First-principles data

Q: What does PET-OMAD-S+D3(BJ) (machine-learned potential) give for Y2ScInN4 in I4/mmm (+2% biaxial strain in the (110) plane, other dimensions held) (remark: without LO-TO splitting)?
A: The highest zone-center phonon is 494 cm-1.

Task: estimate the DFT-PBEsol result for monoclinic GaAlO3 in C2/m (+1.6% uniaxial strain along [100]).
Answer: lattice constant a 12.30 Å, lattice constant b 2.983 Å, lattice constant c 5.687 Å, density 4.737 g/cm³, mean distance to the nearest neighbour 1.808 Å and shortest distance from O to its first shell of neighbours 1.765 Å

Q: What does MACE-MPA-0 (machine-learned potential) give for Pd4GeV in P-6m2?
A: The volume is 15.1 Å³/atom.

Q: What does DFT-PBEsol give for TaNb2C3 in Immm (-2.25% uniaxial strain along [001])?
A: The volume is 10.8 Å³/atom.

Q: What does PET-OMAD-S (machine-learned potential) give for InGa3N4 in P3m1 (+0.5% biaxial strain in the (0001) plane)?
A: The energy relative to the unstrained cell is 0.626 meV/atom and the mean in-plane stress, positive in tension is 1.637 GPa.

Q: What does DFT-PBE give for HfGe2VO8 in C222?
A: The magnetic moment is 0.08 μB/atom.

Task: estimate the DFT-PBE result for a sheet of CrOBr.
Answer: largest spin moment on one atom 2.877 μB

Q: What does DFT-PBEsol give for NaH2PO3Te in Cm (remark: without LO-TO splitting)?
A: The highest zone-center phonon is 2392 cm-1.

Q: What does DFT-HSE06 give for rocksalt calcium sulfide?
A: The theoretical band gap is 3.46 eV.
In experiments on CaS (Fm-3m), the band gap is 4.4 eV.

Task: estimate the DFT-PBE result for YCo4Ge6 in I-42m.
Answer: theoretical gap between filled and empty bands at the mesh's k-points, which can be wider than the band gap (0 if under 0.1 eV) 0.00 eV

Q: What does DFT-r2SCAN give for BaWO4 in I41/a (at 6 GPa)?
A: The electron effective mass is 1.69 m_e.

Task: estimate the DFT-PBE result for MnPTe3 in R-3.
Answer: density of states within about 0.2 eV of the Fermi level 0.799 states/eV per atom, spin polarisation near the Fermi level -58.59 % and largest spin moment on one atom 2.098 μB

Q: What does GFN1-xTB (tight binding) give for 3C-silicon carbide (+2.4% uniaxial strain along [001]) (remark: without LO-TO splitting)?
A: The highest zone-center phonon is 679 cm-1.
Experiment gives unstrained SiC (3C (zinc blende), F-43m) a highest zone-centre phonon of 797.5 cm⁻¹ (292 K, FTIR reflectance).

Task: estimate the DFT (LDA) result for NiAg in R-3m.
Answer: magnetic moment 0.03 μB/atom

Q: What does DFT-r2SCAN give for gallium antimonide in P6_3/mmc?
A: The theoretical band gap is 0.00 eV.
Experiment gives GaSb (zincblende, F-43m) a band gap of 0.73 eV (300 K).

Task: estimate the DFT-PBE result for Na5LiS6 in Amm2 (+1.6% biaxial strain in the (010) plane).
Answer: electron effective mass 0.36 m_e

Q: What does DFT-PBE give for MgO in F-43m?
A: The volume is 12.3 Å³/atom.
Measurements on MgO (Fm-3m) find a volume of 9.28 Å³/atom (77 K, diffraction).

Task: estimate the PET-OMAD-S (machine-learned potential) result for wurtzite SiGe in P6_3mc (+2.4% uniaxial strain along [11-20], other dimensions held).
Answer: energy relative to the unstrained cell 5.022 meV/atom and uniaxial stress, positive in tension 3.127 GPa

Task: estimate the HSE06@PBE result for Ge2SnN4 in P21/m.
Answer: theoretical smallest direct gap 2.522 eV

Task: estimate the DFT-PBEsol result for Hf2ZrC2N in P-3m1.
Answer: theoretical band gap 0.00 eV

Q: What does DFT-PBE give for zincblende aluminum antimonide (+1.2% biaxial strain in the (111) plane)?
A: The electron effective mass is 0.17 m_e.
When unstrained AlSb (zincblende, F-43m) is measured, the electron mass is 0.39 m_e.

Q: What does DFT (LDA) give for Fe2Co2PdNi in Cm?
A: The density is 9.838 g/cm³, the mean distance to the nearest neighbour is 2.429 Å, the lattice constant a is 7.905 Å, the lattice constant b is 3.509 Å, the lattice constant c is 5.037 Å and the β of the conventional cell is 107.5 °.

Task: estimate the DFT-PBEsol result for VTiCN in R3m.
Answer: density of states within about 0.2 eV of the Fermi level 0.409 states/eV per atom and mean Fermi velocity 4.402 10⁵ m/s

Q: What does non-SCC DFTB (tight binding) give for w-boron nitride in P6_3mc (+1.5% biaxial strain in the (0001) plane)?
A: The electron effective mass is 0.72 m_e.

Task: estimate the LAK result for B1 strontium sulfide.
Answer: theoretical smallest direct gap 3.611 eV
In experiments on SrS (Fm-3m), the smallest direct gap is 4.83 eV (NaCl type, single crystal, 2 K, direct gap at X point).

Task: estimate the DFT-PBEsol result for PtNiGeSi in Pm (+2% biaxial strain in the (100) plane).
Answer: density of states within about 0.2 eV of the Fermi level 0.282 states/eV per atom and mean in-plane stress, positive in tension 4.513 GPa

Task: estimate the DFT-r2SCAN result for SnGeO4 in F-43m (remark: doubtful).
Answer: hole mass (harmonic mean over directions) 2.669 m_e

Task: estimate the PBE+D3 result for β-silicon nitride (started as P63) (remark: doubtful: it includes the strain energy of another functional's geometry).
Answer: formation energy -1.23 eV/atom
In the lab, Si3N4 (P63/m) shows a formation enthalpy of -828 kJ/mol (powder, 298.15 K, fluorine combustion calorimetry).

Q: What does optB88-vdW give for Al6AsP2Sb3 in Cm (-0.8% uniaxial strain along [001]) (remark: doubtful: it includes the strain energy of another functional's geometry)?
A: The energy relative to the unstrained cell is 0.498 meV/atom.

Task: estimate the PET-OMat-S (machine-learned potential) result for Cd4Zn4S7Se in P3m1 (remark: without LO-TO splitting).
Answer: highest zone-center phonon 317 cm-1

Q: What does SCAN give for KBiHf2O6 in Pmm2 (+3% uniaxial strain along [010])?
A: The theoretical smallest direct gap is 3.666 eV.

Q: What does DFT-PBEsol give for MgHgTe2 in R3m?
A: The lowest optical phonon at the zone centre (negative if imaginary) is 25.80 cm⁻¹.